First-principles data

chalcopyrite zinc silicon phosphide, +2% biaxial strain in the (100) plane, other dimensions held / PBEsol+D3(BJ) / calculated band gap: 1.29 eV; vs experiment: unstrained ZnSiP2 (chalcopyrite, I-42d): band gap = 2.07 eV
GaAl3PAsSb2 (space group No. 38) / SevenNet-0 (machine-learned potential) / bulk modulus: 55 GPa
InLi3 (space group No. 225), at 3 GPa / LDA / lowest optical phonon at the zone centre (negative if imaginary): 240.1 cm⁻¹
HgRh2Nb (space group No. 139), -1% biaxial strain in the (001) plane / GGA-PBEsol / volume: 15.5 Å³/atom
magnesium selenide (space group No. 136), +1.6% biaxial strain in the (100) plane / GAM / static permittivity: 7.6
Al4InAs2Sb3 (space group No. 8) / optB88-vdW / hole mass (harmonic mean over directions): 0.170 m_e
Cu2SiS3 (space group No. 36), +0.75% biaxial strain in the (010) plane / HISS / calculated smallest direct gap: 3.095 eV; vs experiment: unstrained Cu2SiS3 (Cc): band gap = 2.56 eV (powder)
1T-tin diselenide (space group No. 164) / r2SCAN+D3(BJ) (remark: without LO-TO splitting) / top optical phonon: 251 cm-1
Al3InPAs3 (space group No. 25), -2% uniaxial strain along [010] / r2SCAN+D3(BJ)-ATM / static permittivity: 10.9
Heusler SnCo2Sc / r²SCAN / energy of formation: -0.37 eV/atom
ordered InP0.2As0.8 (space group No. 119), +2.4% biaxial strain in the (001) plane, other dimensions held / GFN1-xTB (tight binding) / energy relative to the unstrained cell: 11.03 meV/atom / mean in-plane stress, positive in tension: 2.512 GPa
gallium arsenate (space group No. 82) / GGA-PBEsol / energy of formation: -1.54 eV/atom; vs experiment: GaAsO4 (P3121): formation enthalpy = -240.6 kcal/mol, or -1.739 eV/atom (298 K)
Zn3CdBe3Se7 (space group No. 160) / GGA-PBEsol / elastic Debye temperature: 300.6 K
Li2Sr2BrCl5 (space group P1), on the lattice of Li2Ca2BrCl5 / GGA-PBEsol (remark: without LO-TO splitting) / top optical phonon: 331 cm-1
Zn3Cd2S4Te (space group No. 160) / PET-OMAD-S (machine-learned potential) / volume: 22.9 Å³/atom
GaZnAsS (space group No. 160), +2.25% biaxial strain in the (0001) plane, other dimensions held / DD-RSH-CAM / calculated smallest direct gap: 1.835 eV
GePtO4 (space group No. 109) / r2SCAN+rVV10 / hole mass (harmonic mean over directions): 1.816 m_e
Cd6S4SeTe (space group No. 156) / r²SCAN / volume: 27.5 Å³/atom
BaAs2O4 (space group No. 166) / rMGGAC / calculated smallest direct gap: 3.368 eV
RhVMo2 (space group No. 123) / HSE12 / calculated band gap: 0.00 eV
SrAg2GaGe (space group Imm2) / MS-B86bl / density of states within about 0.2 eV of the Fermi level: 0.374 states/eV per atom
HgCs2F5 (space group No. 123) / AM05 / density of states within about 0.2 eV of the Fermi level: 0.776 states/eV per atom
Bi2Ca2RbCs (space group No. 99) / r²SCAN / static permittivity: 10.9
Lu4SnC2Sb (space group P-6m2) / PET-OMat-S (machine-learned potential) / energy of formation: -0.68 eV/atom